Simulation summary

According to GGA-PBEsol, Co<sub>2</sub>P [Fm-3m, No. 225] has a transverse elastic wave velocity in the polycrystal of 4.021 km/s and a Debye temperature derived from elastic moduli of 600.1 K.

According to GGA-PBEsol, Pd<sub>6</sub>TiY<sub>2</sub> [P6/mmm, No. 191] has a ΔE<sub>f</sub> of -0.5 eV atom⁻¹.

At the PET-OMat-S (machine-learned potential) level, PdNiV [Pmmn, No. 59] shows a B<sub>0</sub> of 191 GPa.

At the GGA-PBEsol level, V<sub>4</sub>C<sub>2</sub>InSn [P-6m2, No. 187] (remark: doubtful: the average over energy may be far from the value at the Fermi level itself, and can even change the other way) shows a near-Fermi-level density of states (DOS, window half-width ≈ 0.2 eV) of 0.714 states/eV per atom.

According to DFT-LDA, GaPd<sub>6</sub>W [P4/mmm, No. 123] ((100) plane strained biaxially by +1%) has a calculated energy gap of 0.0 eV.

According to r²SCAN, RhMnZr<sub>2</sub> [P4/mmm, No. 123] (P4/mmm site ordering, fraction of unlike pairs = 67%) has a near-Fermi-level density of states (DOS, window half-width ≈ 0.4 eV) of 0.538 states/eV per atom and a relative energy vs. the P4/mmm ordering with 33% heteroatomic pairs of 51.75 meV per atom.

At the r²SCAN level, GaAlSc<sub>6</sub>O<sub>2</sub> [Fmmm, No. 69] (-0.5% [010] uniaxial strain) shows an atomic volume of 17 Å3/atom.

At the PBEsol+SOC level, CuNi<sub>2</sub> [Immm, No. 71] shows a magnetic moment per atom of 0.3 μB per atom.

At the r²SCAN level, TeO3 [R-3c] (-0.8% uniaxial strain along [0001]) shows a calculated energy gap of 2.0 eV. When unstrained TeO3 (R-3c) is measured, the band gap is 3.1 eV (reanalysis of a published diffuse reflectance spectrum).

At the GFN1-xTB (tight binding) level, corundum-type Ti<sub>2</sub>O<sub>3</sub> [R-3c, No. 167] (-1.5% [1-100] uniaxial strain) shows a near-Fermi-level density of states (DOS, window half-width ≈ 0.2 eV) of 1.856 states/eV per atom, an E<sub>strain</sub> of 1.091 meV per atom and an axial stress under uniaxial loading (tensile positive) of -2.559 GPa.

At the optPBE-vdW level, MgNi2O3 [C2/c] (remark: not the ground state) shows a magnetic moment per atom of 0.6 μB per atom.

According to PET-OMat-S (machine-learned potential), Li<sub>2</sub>Na<sub>2</sub>Rb<sub>3</sub>CsTe<sub>4</sub> [Fmm2, No. 42] has a ΔE<sub>f</sub> of -1.0 eV atom⁻¹.

At the GGA-PBEsol level, Lu<sub>3</sub>O<sub>4</sub>I [P4/mmm, No. 123] (fixed Lu<sub>3</sub>O<sub>4</sub>At cell) shows a B<sub>0</sub> of 67 GPa.

At the MACE-MPA-0 (machine-learned potential) level, Al<sub>4</sub>Sb<sub>3</sub>Se [Cmmm, No. 65] (remark: without LO-TO splitting) shows a highest phonon wavenumber at q = 0 (without LO–TO splitting) of 255 1/cm.

At the GGA-PBEsol level, Pt<sub>2</sub>Ge<sub>3</sub>Se<sub>5</sub> [R-3m, No. 166] shows a ΔE<sub>f</sub> of -0.1 eV atom⁻¹.

According to GGA-PBEsol, Mn<sub>6</sub>ZrGe<sub>6</sub> [P6/mmm, No. 191] (ferromagnetic alignment) has a calculated energy gap of 0.0 eV.

At the HSE level, In<sub>3</sub>AlCd<sub>2</sub>Se<sub>8</sub> [R-3m, No. 166] shows a calculated lowest direct band-gap energy E<sub>dir</sub> of 1.359 eV.

According to AM05, Pd7Ge [Fm-3m] has a ΔE<sub>f</sub> of -0.2 eV atom⁻¹.

According to HSE, Ni<sub>2</sub>BC [P-1, No. 2] has a near-Fermi-level density of states (DOS, window half-width ≈ 0.4 eV) of 0.261 states/eV per atom.

At the HSE06+D3(BJ) level, Ce<sub>2</sub>GeCl<sub>2</sub> [P-3m1, No. 164] (under an applied pressure of 2 GPa) shows a magnetic moment per atom of 0.4 μB per atom.

According to HSEsol, InScNa<sub>2</sub>Cl<sub>6</sub> [R3, No. 146] (ε = +2.25% along [1-100], all other strain components zero) has a calculated energy gap of 3.7 eV.

At the r²SCAN level, CoPTe [P2<sub>1</sub>3, No. 198] shows a Debye temperature derived from elastic moduli of 488.2 K.

According to HSE, Ni4Co2AuIn3 [Pm] (+1.5% biaxial strain in the (001) plane) has a calculated energy gap of 0.0 eV.

According to GGA-PBEsol, SnZn<sub>2</sub>Co<sub>3</sub> [P-3m1, No. 164] has an atomic volume of 12 Å3/atom.